Simulation summary

[DFT-r2SCAN] BaHf₂O₅ (C2/m), Ca(Ba) (12-fold site), 1/6 substitution: ΔE_sub = 0.55 eV
[DFT (LDA)] Ru₂NiCu (P4/mmm), (110) face, 9.0 Å thick film: WF = 5.16 eV
[MS-PBEl] LiMoOsAl (F4̄3m), (110) face, 6.4 Å thick film: N(E) within ~0.2 eV of E_F = 0.860 states/eV per atom
[optPBE-vdW] HgZn₂O₃ (Fdd2), Cd(Zn) (site 1 of 3), 1/8 substitution: calculated gap between the highest occupied and lowest unoccupied levels = 0.032 eV
[optPBE-vdW] Li3AcBi2 (P-3m1), (11-20) surface, 9.5 Å film: valence band maximum below the vacuum level = 3.88 eV
[TPSS] Mg₂Cd₃S₄Se (R3m): calculated VBM–CBM gap = 1.36 eV
[PET-MAD-S 1.6 (machine-learned potential)] ordered Sn₀.₁₈₇₅Ge₀.₈₁₂₅ (Cm), Tl(Sn) (site 3 of 3), 1/6 substitution: ΔE_sub = 0.73 eV
[DFT-PBEsol] MnNi₄Ge (C2/m), (100) face, 11.2 Å thick film: calculated VBM–CBM gap = 0.00 eV
[DFT-r2SCAN] YIn₂SnSe₄ (P2/m), Bi(Sn), 1/4 substitution: ΔE_sub = -0.10 eV
[DFT-r2SCAN] KIO2F2 (Pca21): volume = 17.5 Å³/atom [experiment: volume 17.53 Å³/atom (diffraction)]
[DFT-r2SCAN] VCo3, (0001) film, about 14 Å thick, with Fe for the outermost Co (remark: doubtful): magnetization M = 0.74 μB per atom
[optB88-vdW] B2 NiAl (Pm-3m), Ru substituting for Ni, 1 in 16: N(E) within ~0.4 eV of E_F = 0.437 states/eV per atom
[DFT-PBEsol] FeCo₄Ni₈ (C2/m), (100) face, 7.8 Å thick film: N(E) within ~0.2 eV of E_F = 1.278 states/eV per atom, spin polarization ratio near the Fermi energy = -71.28 %, max. atomic spin moment m_s = 2.661 Bohr magnetons
[DFT-HSE06] La₃Ni₇Cu₂ (C2/m), Ag(Ni) (6-fold site), 1/21 substitution: N(E) within ~0.4 eV of E_F = 0.434 states/eV per atom
[TASK] AgInTe2 (I-42d), Mo substituting for Ag, 25% Mo (remark: doubtful: the run may have ended in a false, metastable or unconverged electronic or spin state): net spin magnetisation per cell = 1 Bohr magnetons, max. atomic spin moment m_s = 0.766 Bohr magnetons
[PBEsol+DMFT] FeB (Cmcm): max. long-lived d moment (PM state) = 0.795 Bohr magnetons, largest instantaneous d-shell moment m_inst = 1.837 Bohr magnetons, quasiparticle mass enhancement = 2.267
[PET-OMat-S (machine-learned potential)] YHf5N6 (C2/m), (010) surface, 9.6 Å film: surface formation energy = 2.56 J m⁻²
[DFT-HSE06] YCu₂BiO₂Se₂ (P4mm): calculated largest gap near E_F = 1.414 eV, calculated gap between the highest occupied and lowest unoccupied levels = 1.414 eV
[DFT (LDA)] LiZnCl3 (Cmc21), sheet, 1 layer: cleaving energy = 0.19 J m⁻²
[r2SCAN+rVV10] NiTcBr₆ (P3̄1m) (remark: doubtful: the run may have ended in a false, metastable or unconverged electronic or spin state): max. atomic spin moment m_s = 1.478 Bohr magnetons
[DFT (LDA)] HgZn3S3Te (R3m), neutral S vacancy (site 3 of 3), 32-atom cell: net spin magnetisation per cell = 0.000 Bohr magnetons, max. atomic spin moment m_s = 0.000 Bohr magnetons
[GW (G₀W₀@r2SCAN)] InSiTe₃ (P3̄1m), atomically thin sheet, 2 ML: calculated VBM–CBM gap = 1.50 eV
[PBEsol+D3] ZnSnS₃ (R3̄) (remark: doubtful: it includes the strain energy of another functional's geometry): ΔE_f = -0.67 eV atom⁻¹
[BEEF-vdW] Mg4Au3Ga (P4/mmm), Si substituting for Ga, 1 in 4 (remark: doubtful: it includes the strain energy of another functional's geometry): ΔE_sub = 0.73 eV